Formula  Symmetry  lab value  Functional  Remark  Result
In2GaAl4PAs6  Cm  -  MACE-MPA-0 (machine-learned potential)  -  shear modulus (VRH average) 30.03 GPa; modulus of elasticity (Hill average) 78.97 GPa; max. Γ phonon freq. (computed cell) 395.8 cm^-1; enthalpy of mixing ΔH_mix from the Cm end members Ga3Al4PAs6 and In3Al4PAs6 1.949 meV/atom
ZrTa3C4  Pm-3m  -  PET-OMAD-S (machine-learned potential)  -  shear modulus (VRH average) 157.5 GPa; modulus of elasticity (Hill average) 398.5 GPa; enthalpy of mixing ΔH_mix from the Fm-3m end members TaC and ZrC -23.05 meV/atom; Poisson's ratio (Voigt–Reuss–Hill average) 0.265; longitudinal wave speed cL in a polycrystal 6.271 km s⁻¹; transverse elastic wave velocity in the polycrystal 3.544 km s⁻¹
zinc-blende AlP  -  -  DFT (PBEsol)  -  shear modulus (VRH average) 46.05 GPa; modulus of elasticity (Hill average) 117.4 GPa; elastic modulus C11 128.0 GPa; elastic modulus C12 66.08 GPa; elastic modulus C44 60.12 GPa; Poisson's ratio (Voigt–Reuss–Hill average) 0.274
RuRh2CoAl4  P4mm  -  PET-OMat-S (machine-learned potential)  -  shear modulus (VRH average) 107.3 GPa; modulus of elasticity (Hill average) 270.0 GPa; elastic modulus C11 311.1 GPa; elastic modulus C12 119.9 GPa; elastic modulus C13 120.0 GPa; elastic modulus C33 330.5 GPa
AlInGaPSb2  C2221  -  PET-MAD-S 1.6 (machine-learned potential)  -  shear modulus (VRH average) 29.67 GPa; modulus of elasticity (Hill average) 75.29 GPa; max. Γ phonon freq. (computed cell) 371.7 cm^-1; enthalpy of mixing ΔH_mix from the I-4m2 end members In2GaPSb2 and Al2GaPSb2 -0.601 meV/atom; Poisson's ratio (Voigt–Reuss–Hill average) 0.269; Vickers hardness (empirical model) 4.480 GPa
ordered Sr0.5Ca0.5H2  Pmc21  -  PET-MAD-S 1.6 (machine-learned potential)  -  shear modulus (VRH average) 32.17 GPa; modulus of elasticity (Hill average) 77.03 GPa; Poisson's ratio (Voigt–Reuss–Hill average) 0.197; longitudinal wave speed cL in a polycrystal 5.578 km s⁻¹; transverse elastic wave velocity in the polycrystal 3.426 km s⁻¹; elastic Debye temperature θD 475.1 K
MgCdZnCuO4  Pm  -  SevenNet-l3i5 (machine-learned potential)  -  shear modulus (VRH average) 25.26 GPa; modulus of elasticity (Hill average) 69.99 GPa; max. Γ phonon freq. (computed cell) 537.7 cm^-1; Poisson's ratio (Voigt–Reuss–Hill average) 0.385; longitudinal wave speed cL in a polycrystal 5.134 km s⁻¹; transverse elastic wave velocity in the polycrystal 2.217 km s⁻¹
MgGe2O5  Cmcm  -  rigid-ion Morse (force field)  -  shear modulus (VRH average) 87.59 GPa; modulus of elasticity (Hill average) 226.4 GPa; Poisson's ratio (Voigt–Reuss–Hill average) 0.292; longitudinal wave speed cL in a polycrystal 7.874 km s⁻¹; transverse elastic wave velocity in the polycrystal 4.266 km s⁻¹; elastic Debye temperature θD 641.9 K
TiAg3  Imm2  -  PET-MAD-S 1.6 (machine-learned potential)  -  shear modulus (VRH average) 31.36 GPa; modulus of elasticity (Hill average) 85.25 GPa; max. Γ phonon freq. (computed cell) 202.1 cm^-1; Poisson's ratio (Voigt–Reuss–Hill average) 0.359; longitudinal wave speed cL in a polycrystal 3.969 km s⁻¹; transverse elastic wave velocity in the polycrystal 1.860 km s⁻¹
WIrO4  Cmmm  -  MACE-MPA-0 (machine-learned potential)  doubtful: it relaxed to a cell whose proportions differ from the given one's by over 8%  shear modulus (VRH average) 84.31 GPa; modulus of elasticity (Hill average) 225.8 GPa; Poisson's ratio (Voigt–Reuss–Hill average) 0.339; longitudinal wave speed cL in a polycrystal 5.757 km s⁻¹; transverse elastic wave velocity in the polycrystal 2.843 km s⁻¹; elastic Debye temperature θD 418.8 K
Na2LiAlF6  Fm-3m  -  DFT (PBE)  -  shear modulus (VRH average) 33.51 GPa; modulus of elasticity (Hill average) 84.25 GPa; elastic modulus C11 94.07 GPa; elastic modulus C12 39.67 GPa; elastic modulus C44 38.53 GPa; max. Γ phonon freq. (computed cell) 589.6 cm^-1
HgTe  F-43m  shear modulus = 14.6 GPa (290 K, Hill average from single-crystal stiffnesses), Young's modulus = 39.4 GPa (290 K, Hill average from single-crystal stiffnesses), C11 = 53.86 GPa (single crystal, 290 K, ultrasonic), C12 = 38.1 GPa (zincblende, 290 K), C44 = 21.16 GPa (single crystal, 290 K, ultrasonic), Poisson's ratio = 0.344 (isotropic average of measured elastic constants)  PBE+D4  doubtful  shear modulus (VRH average) 9.73 GPa; modulus of elasticity (Hill average) 26.99 GPa; elastic modulus C11 46.56 GPa; elastic modulus C12 36.64 GPa; elastic modulus C44 15.23 GPa; Poisson's ratio (Voigt–Reuss–Hill average) 0.387